Calculated properties

## Sc2In4O9 (No. 165)
r2SCAN+rVV10 results
bulk modulus: 185 GPa

## DyNiZn (No. 189)
Meep, on r2SCAN results
wire-grid extinction ratio at 248 nm: 19.9 dB
wire-grid transmittance at 248 nm: 44 %

## BaMgO2 (No. 152)
B3LYP results
static dielectric constant: 12.5

## Sr6CdHf(BO3)6 (No. 148)
r²SCAN results
shear modulus: 42 GPa
Young's modulus: 108 GPa

## La3ScO6 (0001) (No. 148)
r2SCAN+rVV10 results
remark: perhaps lowered by a distortion
surface energy: 1.19 J/m2

## Rb2Na2TiO4 (No. 121), start: r²SCAN
GW (G₀W₀@r2SCAN) results
theoretical band gap: 5.55 eV

## Zn2Si2SbAs3 (No. 5)
HSE06 results
theoretical band gap: 1.38 eV

## Ho2MgTiO6 (No. 14), temperature: 300, mass of: Ho, mass: 24.3
Boltzmann equation in r2SCAN, with Ho's mass set to 24.3 results
share of the lattice thermal conductivity that is tunnelling between modes at 300 K by the Boltzmann equation in r2SCAN, with one element's mass changed: 13.78 %
share of the heat-carrying phonons' scattering that is by four-phonon collisions at 300 K by the Boltzmann equation in r2SCAN, with one element's mass changed: 9.0 %
free path beyond which half of the heat is carried at 300 K by the Boltzmann equation in r2SCAN, with one element's mass changed: 29.2 nm
lattice thermal conductivity along a at 300 K by the Boltzmann equation in r2SCAN, with one element's mass changed: 7.03 W/(m K)
lattice thermal conductivity along b at 300 K by the Boltzmann equation in r2SCAN, with one element's mass changed: 6.85 W/(m K)
lattice thermal conductivity along c at 300 K by the Boltzmann equation in r2SCAN, with one element's mass changed: 6.81 W/(m K)

## LiMnVO4 (Cmcm)
HSE06 results
free path beyond which half of the heat is carried at 300 K by the Boltzmann equation in HSE06: 17.5 nm
share of the heat-carrying phonons' scattering that is by four-phonon collisions at 300 K by the Boltzmann equation in HSE06: 7.2 %
share of the lattice thermal conductivity in HSE06 at 300 K that is left in grains of 50 nm: 67.9 %

## Bi2TeS2 (No. 160)
r2SCAN+rVV10 results
lowest optical vibration at Γ: 37 cm⁻¹
highest vibration at Γ, with the longitudinal shift: 245 cm⁻¹
mean frequency of the polar vibrations: 84 cm⁻¹

## Y10Ge3Si3 (No. 189)
r²SCAN results
density: 4.95 g/cm³
energy above competing phases: 0 meV/atom
cohesive energy: 5.03 eV/atom
states at Fermi level: 0.50 per eV per atom

## CaAg3Ga2 (21-31) (No. 191)
r²SCAN results
surface energy: 0.86 J/m2

## Hg2ZnTe3 (No. 9)
HSE06 results
lattice thermal conductivity along a at 300 K by the Boltzmann equation in HSE06: 1.34 W/(m K)
lattice thermal conductivity along b at 300 K by the Boltzmann equation in HSE06: 1.02 W/(m K)
lattice thermal conductivity along c at 300 K by the Boltzmann equation in HSE06: 1.18 W/(m K)
free path beyond which half of the heat is carried at 300 K by the Boltzmann equation in HSE06: 123.3 nm
mean lattice thermal conductivity with one isotope of each element at 300 K by the Boltzmann equation in HSE06: 1.18 W/(m K)
share of the heat-carrying phonons' scattering that is by four-phonon collisions in HSE06 at 300 K: 27.6 %

## MgGa2S4 (No. 82)
r2SCAN+rVV10 results
volume: 21.8 Å³/atom
experiment: MgGa2S4 (C2/c): volume 20.81 Å³/atom (diffraction)

## Cu6ZnFe2Sn3S12 (I-4), temperature: 300
HSE06 results
share of the heat-carrying phonons' scattering that is by four-phonon collisions at 300 K by the Boltzmann equation in HSE06: 17.2 %
free path beyond which half of the heat is carried at 300 K by the Boltzmann equation in HSE06: 184.4 nm

## ZnGa4As4S (No. 160)
HSE06 results
least vertical distance from the electrons' band to the next, near its edge, in HSE06, up to 5 eV: 0.24 eV